Computed values

Hf6CN3 in Pm, under biaxial strain of +0.75% in the (100) plane by PET-OMAD-S (machine-learned potential) → ΔE vs. the undeformed cell 2.068 meV/atom, avg. in-plane stress (+ = tension) 3.130 GPa
Ti3Co3SiGe2 in P-62m by PBE → volume 13.5 Å³ per atom
α-lithium metaaluminate, under biaxial strain of -1.2% in the (0001) plane by PBEsol → unit-cell edge length a 2.770 Å, cell length c 14.23 Å, mass density 3.474 g/cc, avg. NN distance r_NN 1.948 Å, minimum first-shell coordination distance d_min of Li 2.087 Å, distance from lithium to the furthest atom in its first coordination sphere 2.087 Å; vs observed: unstrained LiAlO2 (R-3m): a = 2.8, c = 14.216 Å (powder, X-ray diffraction); unstrained LiAlO2 (α, R-3m): density 3.41 g/cm³
cubic Ag2O in Pn-3m, +0.8% uniaxial strain along [110] by HSE03 → computed smallest direct gap 0.868 eV; vs observed: unstrained Ag2O (Pn-3m): band gap 1.4 eV (direct, approximate)
CdPbS2 in I4/mcm by PBE → computed E_gap 0.17 eV
PbZr2O3 in P-6m2, at 3 GPa by PBEsol → volume 13.8 Å³ per atom
MoN (molybdenum mononitride) in P6_3/mmc, under biaxial strain of +0.8% in the (0001) plane by r2SCAN → volume 10.1 Å³ per atom; vs observed: unstrained MoN (P63mc): volume 10.01 Å³/atom (diffraction)
D022-TiGa3 in I4/mmm by LDA → density of states N(E) averaged over approximately E_F ± 0.2 eV 0.341 states/eV per atom, average v_F 5.730 10⁵ m/s
MoSSe in P6_3mc by PBE+D3(BJ) → isotropic shear modulus μ (Hill approximation) 44.30 GPa, polycrystalline Young's modulus (Hill) 106.6 GPa, C11 208.3 GPa, C12 47.32 GPa, C13 12.53 GPa
CoPdOS in R3m by PBE (remark: doubtful) → density of states N(E) averaged over approximately E_F ± 0.2 eV 0.356 states/eV per atom
ZnHg2Te3 in C2 by PBE → bulk elastic modulus 16 GPa
BaTiO3 in Amm2, +1.5% uniaxial strain along [100] by PBE → average electron effective mass 0.84 m₀; vs observed: unstrained BaTiO3 (P4mm): electron mass 6.5 m_e
MnSb2VO6 in C2/c by PBE+U → ΔE_f -1.97 eV atom⁻¹
MgZnO2 in Pmn21, -1% uniaxial strain along [010] by PBE → ΔE vs. the undeformed cell 0.501 meV/atom, σ (uniaxial, tension positive) -1.203 GPa
SnPtHf in F-43m by LDA → hole effective mass (harmonic mean over directions) 0.398 m₀
rock-salt lead(II) selenide, +0.8% [110] uniaxial strain by PET-MAD-S 1.6 (machine-learned potential) → ΔE vs. the undeformed cell 0.268 meV/atom, σ (uniaxial, tension positive) 0.345 GPa